First-principles data

tetragonal CaHMnP [P4/nmm] was studied in HSE06 (remark: with a line 92% as strong at 202 cm⁻¹), where its frequency of the strongest Raman line in HSE06 equals 293 cm⁻¹.
The (0001) face of rhombohedral B₄CP₄Si [R3m] was studied in r2SCAN (remark: may be polar), where its surface energy equals 2.86 J/m².
As measured, MnSiN2 (Pna21) has a band gap of 3.5 eV (powder, diffuse reflectance). Within HSE06, orthorhombic manganese silicon nitride [Pca2₁] is found to have a theoretical band gap of 3.74 eV.
Within HSE06, rhombohedral AlAsCdTe [R3m] is found to have a net moment of 0.00 μB per atom.
Within r2SCAN's bands fitted to HSE06's (with spin-orbit coupling), rhombohedral CaSe₂Tl₂ [R-3m] (temperature: 600, bands: hse06, carriers: electrons, doping: 19) is found to have a band gap of the bands used, in HSE06 with spin-orbit coupling of 1.25 eV.
Within HSE06, orthorhombic HfMg₄N₄ [Cmcm] is found to have a theoretical least direct gap of 2.92 eV.
Within HSE06, triclinic SScSeTe₂Y [P1] is found to have a theoretical band gap of 0.62 eV.
monoclinic InKP [C2/m] was studied in r2SCAN+rVV10, where its theoretical least direct gap equals 1.24 eV.
Within HSE06, orthorhombic As₂Ba₂GeP₂ [I2₁2₁2₁] is found to have a theoretical band gap of 1.23 eV.
trigonal Bi₂O₉Ti₃ [P3c1] was studied in r2SCANh, where its theoretical least direct gap equals 3.68 eV, its theoretical band gap with spin-orbit coupling equals 3.58 eV, its density equals 6.65 g/cm³ and its energy above competing phases equals 78 meV/atom.
Within r2SCAN, tetragonal Al₄CuSb₃Te₂ [I-4m2] is found to have a density of 4.59 g/cm³, an energy above competing phases of 16 meV/atom and a cohesive energy of 3.37 eV/atom.
Within r2SCAN, the (311) face of cubic HfPtZn₂ [Fm-3m] is found to have a surface energy of 1.28 J/m².
The (11-20) face of hexagonal CuLiSb [P-6m2] was studied in r2SCAN, where its surface energy equals 0.64 J/m².
orthorhombic AsCd₂I [Pbam] was studied in r2SCAN+rVV10, where its lattice thermal conductivity in its best direction at 300 K by the Boltzmann equation in r2SCAN equals 0.97 W/(m K).
The (12-32) face of rhombohedral Ba₆O₂₁SbTlZr₆ [R-3] was studied in r2SCAN, where its surface energy equals 1.31 J/m².
trigonal CoGaTe₃ [P-3m1] was studied in r2SCAN+rVV10, where its net moment equals 0.00 μB per atom.